r2SCAN gives orthorhombic AgSc3S [Pnma] a cell volume per atom of 20.9 A^3/atom.

r2SCAN+rVV10 predicts that monoclinic Ni8Si2As [C2/m] has a cell volume per atom of 11.0 A^3/atom.

r2SCAN predicts that 3R-molybdenum diselenide [R3m] has a cell volume per atom of 21.8 A^3/atom.

LDA predicts that tetragonal Nb5Te4 [I4/m] has a cell volume per atom of 20.9 A^3/atom. Measurements on it find a volume of 21.63 Å³/atom (diffraction).

r2SCAN+rVV10 predicts that langasite-type Ba3Zn3TeO14P2 has a cell volume per atom of 14.1 A^3/atom. Experiment gives it a volume of 14.28 Å³/atom (293 K, diffraction).

r2SCAN predicts that Fe4Al2C [I41/amd] has a cell volume per atom of 11.3 A^3/atom.

r2SCAN gives L10 GaTi (non-spin-polarized) a cell volume per atom of 15.4 A^3/atom.

r2SCAN+rVV10 gives cubic DyNd7Se8 [Fm-3m] a cell volume per atom of 25.9 A^3/atom.

r2SCAN0 predicts that monoclinic AlSr11Ba24O36 [Pm] has a cell volume per atom of 19.7 A^3/atom.

r2SCAN gives hexagonal Ga3Cu2Sr [P6/mmm] a cell volume per atom of 17.5 A^3/atom.

r2SCAN+U predicts that LiNi3AlO5 [Cm] has a cell volume per atom of 8.7 A^3/atom.

r2SCANh predicts that monoclinic GaIn7Si8O28 [C2] has a cell volume per atom of 11.7 A^3/atom.

r2SCAN+U gives monoclinic W12VSc11O48 [P2/m] a cell volume per atom of 11.6 A^3/atom.

rev-vdW-DF2 gives trigonal In2Ca2S5 [P-3m1] a cell volume per atom of 25.1 A^3/atom.

r2SCAN gives tetragonal Al2Co3Fe [P4/mmm] a cell volume per atom of 11.4 A^3/atom.

r2SCAN predicts that tetragonal CuLi2PS4 [I-4] has a cell volume per atom of 18.6 A^3/atom.

r2SCAN+rVV10 predicts that zinc-blende manganese telluride has a cell volume per atom of 30.9 A^3/atom. In experiments on MnTe (P63/mmc), the volume is 25.25 Å³/atom (diffraction).

r2SCAN gives rhombohedral ZnBa2TeO6 [R-3m] a cell volume per atom of 14.1 A^3/atom.

r2SCAN+rVV10 gives monoclinic CaSb2F8 [C2/m] a cell volume per atom of 15.5 A^3/atom.

vdW-DF3-opt2 predicts that 1T-Nb2CS2 has a cell volume per atom of 15.8 A^3/atom. Measurements on Nb2CS2 (P-3m1) find a volume of 15.82 Å³/atom (diffraction).

r2SCAN gives Ca5ZnO6 [P4/mmm] a cell volume per atom of 13.2 A^3/atom.

r2SCAN+rVV10 predicts that Ac3AlS6 [Cmc21] has a cell volume per atom of 28.2 A^3/atom.

r2SCAN gives PrHfPt [P4/nmm] a cell volume per atom of 25.1 A^3/atom.

optB86b-vdW gives NaCl-type tin telluride a cell volume per atom of 32.1 A^3/atom. As measured, it has a volume of 31.55 Å³/atom (diffraction).